compound; space group; system; experiment; functional; remark; result
Sr₃TiMoO₇; I4mm; +1.6% [100] uniaxial strain; -; PET-OMat-S (machine-learned potential); -; "strain energy Es 1.596 meV/atom; uniaxial stress (tension positive) 2.153 GPa"
CrTi6C4Al; P-6m2; -0.5% biaxial strain in the (0001) plane; -; r2SCAN; -; net spin moment 0.19 μ_B/atom
NaAgClBr; R3m; -; -; PBE; -; "lowest optical-branch frequency at the BZ center (negative for an imaginary mode) 57.06 1/cm; ⟨ε∞⟩ 3.637"
CaCl2-type calcium bromide; -; -0.5% [010] uniaxial strain; -; PBEsol; -; "lowest optical-branch frequency at the BZ center (negative for an imaginary mode) 36.65 1/cm; ⟨ε∞⟩ 3.317; directionally averaged long-wavelength refractive index 1.821"
cubic BaZrO3; Pm-3m; -; volume = 14.73 Å³/atom (diffraction); RPBE; -; volume per atom 15.5 Å3/atom
CoFe; Amm2; -; CoFe (Pm-3m): volume = 11.66 Å³/atom (diffraction); optB88-vdW; -; volume per atom 11.3 Å3/atom
YSc₂Al₂N₅; R3m; under biaxial strain of +1.5% in the (10-10) plane; -; PBE; doubtful: the gap is so narrow that the bands may be inverted; me* 0.32 m_e
Mo₄SeTe₇; P3m1; under biaxial strain of +1% in the (0001) plane; -; LDA; doubtful: the gap is so narrow that the bands may be inverted; me* 0.80 m_e